Th6Mn23-type Yb6Fe23: theory against experiment

Volume: experiment: 14.71 Å³/atom (diffraction) | calculated: r2SCAN 14.96 Å³/atom